DFT results

formula	symmetry	system	method	remark	result	measured
MgPbZnSnTe4	No. 10	-	DFT (PBEsol)	-	lowest optical phonon at the zone centre (negative if imaginary) 25.62 cm⁻¹	-
CdAt2	No. 137	-	optB86b-vdW	-	volume 43.5 Å³ per atom	-
InAl6N7	R3m	-	HSE03	-	calculated band gap 2.31 eV	-
SOF2	No. 1	-	HSE06+D3(BJ)	without LO-TO splitting	highest zone-center phonon frequency 1335 cm⁻¹	-
Cd2Hg4Te3SSe2	No. 1	-	Stillinger-Weber (force field)	-	bulk modulus 48 GPa	-
Ga7P4As3	R3m	-	DFT (PBEsol)	without LO-TO splitting	highest zone-center phonon frequency 374 cm⁻¹	-
CuZn2Al	No. 25	-	OFR2	-	volume 13.4 Å³ per atom	-
Tl2ZrCl4IBr	Cm	-	DFT (PBEsol)	-	volume 30.6 Å³ per atom	-
CdCuO2	I-42d	-	DFT (PBEsol)	-	formation energy -0.66 eV per atom	-
Mg2Ti2Zr	No. 139	-	r2SCAN meta-GGA	-	density of states within about 0.2 eV of the Fermi level 0.824 states/eV per atom	-
ZrTiTa4Mo6	No. 12	P = 5 GPa	DFT (PBEsol)	-	density of states within about 0.4 eV of the Fermi level 0.957 states/eV per atom	-
Al2SeS	P2/m	-	SCAN+rVV10	-	volume 23.5 Å³ per atom	-
CeFeGe3	I4mm	-	rSCAN	-	volume 17.9 Å³ per atom	-
TaB2	No. 194	-	HISS	-	density of states within about 0.4 eV of the Fermi level 0.076 states/eV per atom; shear modulus (Hill average) 273.1 GPa; Young's modulus (Hill average) 635.7 GPa; elastic constant C11 641.0 GPa; elastic constant C12 136.3 GPa; elastic constant C13 137.3 GPa	TaB2 (P6/mmm): shear modulus = 228 GPa (powder), Young's modulus = 550 GPa
ilmenite-type ZnSnO3	No. 148	+1.5% biaxial strain parallel to (0001)	DFT (PBEsol)	-	lowest optical phonon at the zone centre (negative if imaginary) 107.2 cm⁻¹; mean electronic relative permittivity 4.987; long-wavelength refractive index (mean over directions) 2.233; birefringence (extraordinary less ordinary index) -0.083	-
KCuO	I4/mmm	-3% biaxial strain in the (001) plane	DFT (PBEsol)	-	energy relative to the unstrained cell 9.666 meV/atom; mean in-plane stress, positive in tension -2.843 GPa	-
MnPtO3	No. 148	-	CHGNet 0.3.0 (machine-learned potential)	-	bulk modulus 112 GPa	-
Sc2MoB6	No. 191	-	OFR2	-	density of states within about 0.2 eV of the Fermi level 0.156 states/eV per atom	-
KLaSn2O6	Imm2	-	BEEF-vdW	-	formation energy -2.15 eV per atom	-
ordered Sn1.5Ge0.5O3	No. 146	-	DFT-LDA	-	energy of mixing from Sn2O3 and Ge2O3 in the R-3 structure 54.74 meV/atom	-
Ti2CdC MAX phase	-	-	DFT (PBEsol)	-	resistivity from phonons at 300 K (in the basal plane) 12.74 μΩ cm; resistivity from phonons at 300 K (along c) 58.10 μΩ cm; electron-phonon coupling constant λ 0.235; electrons' mean free path at 300 K 8.655 nm	-
Tl2Ga2S3Te	No. 156	-	r²SCAN+D3(BJ)	-	calculated smallest direct gap 0.433 eV	-
La2AgZn3	No. 187	-	HSE06 hybrid DFT	-	volume 23.8 Å³ per atom	-
CoSbS	No. 29	-	PBEsol+DMFT	-	largest lasting moment of a d shell in the paramagnet 0.040 μB; largest instantaneous moment of a d shell 1.343 μB	-